DFT results

MgRuAl in Pmmm | GGA-PBEsol | minimum optical phonon frequency ω_min at the Γ point (imaginary modes negative) 158.1 cm-1
L21 MnRh2Al | GGA-PBEsol | mean atomic volume 13.2 A^3/atom
BaVNiP2 in I-4m2 | GGA-PBEsol | lattice parameter a 3.860 Å | lattice parameter c 12.51 Å | ρ 5.504 g/cm3 | avg. NN distance r_NN 2.499 Å | minimum first-shell distance around V 2.294 Å | maximum first-shell bond length around vanadium 2.294 Å
YInS2 in R-3m | PET-OMAD-S (machine-learned potential) | incompressibility 48 GPa
Ba2Rh in P63mc | DFT-LDA | density of states within about 0.2 eV of the Fermi energy 0.691 states/eV per atom
LaAuSe2 in Pnnm, -1.5% (010) biaxial strain | GGA-PBEsol (remark: without LO-TO splitting) | maximum zone-center phonon frequency (no LO-TO splitting) 226 cm-1
Al5N2PAs2 in R3m | HSEsol | mean atomic volume 16.7 A^3/atom
LiCdPO4 in I-4 | r2SCAN meta-GGA | formation energy -2.23 eV/atom
Li2BiSbS4 in P2/m | r2SCAN+D3(BJ) (remark: without LO-TO splitting) | maximum zone-center phonon frequency (no LO-TO splitting) 285 cm-1
NiCN2 in P-6m2, 16 GPa | BEEF-vdW | net magnetic moment μ 0.00 μB/atom
B3AlP2Sb2 in P3m1 | r2SCAN meta-GGA | minimum optical phonon frequency ω_min at the Γ point (imaginary modes negative) 51.52 cm-1
Zr3NiPdCuAl3 in P-6 | r2SCAN meta-GGA | phonon resistivity ρ_ph perpendicular to c at T = 300 K 118.8 μΩ-cm | phonon resistivity ρ_ph parallel to c at T = 300 K 33.56 μΩ-cm | dimensionless electron–phonon coupling λ_el-ph 0.307 | mean free path of electrons at 300 K 4.615 nm
CsBe4P3 in P4/mmm, +2% uniaxial strain along [100], other dimensions held | GGA-PBEsol | minimum optical phonon frequency ω_min at the Γ point (imaginary modes negative) 69.70 cm-1
TaNbMo2P4 in Amm2 | AM05 | mean atomic volume 14.7 A^3/atom
hexagonal diamond Si in P63/mmc, +0.5% uniaxial strain along [0001] | r2SCAN meta-GGA | mean atomic volume 20.2 A^3/atom; vs lab value: unstrained Si (Fd-3m): volume = 20.02 Å³/atom (diffraction)
BiAsOS2 in Ima2 | DSH | calculated band-gap energy 0.98 eV